Simulation summary

Cu-Sn compound Cu$_3$Sn (space group P6$_3$/mmc); r2SCAN+rVV10; bulk modulus B$_0$: 132 GPa [observed: Cu3Sn (Pmmn): bulk modulus = 113.8 GPa (ultrasonic pulse-echo)]
Li$_2$C$_2$ (lithium carbide) (space group Immm); r2SCAN+rVV10; bulk modulus B$_0$: 45 GPa [observed: bulk modulus = 39 GPa (powder, synchrotron XRD in a diamond anvil cell)]
sodium copper oxide (Na$_9$Cu$_7$O$_8$) (space group Amm2); r2SCAN+U; bulk modulus B$_0$: 49 GPa
Sc-Cu-Ga compound ScCuGa$_4$ (space group I4/mmm); GGA-PBEsol; bulk modulus B$_0$: 92 GPa
Li$_2$MgSc$_4$Ge$_2$Si$_6$O$_{24}$ (space group P$\bar{1}$); r²SCAN; bulk modulus B$_0$: 76 GPa
Li4MgZn12Al12 (space group I-43m); r²SCAN; bulk modulus B$_0$: 76 GPa
ZrSiTe (zirconium silicon telluride) (space group P4/nmm); r2SCAN+D4; bulk modulus B$_0$: 48 GPa [observed: bulk modulus = 40.9 GPa (single crystal, high-pressure single-crystal X-ray diffraction)]
beta-TaON (space group P21/c); r²SCAN; bulk modulus B$_0$: 292 GPa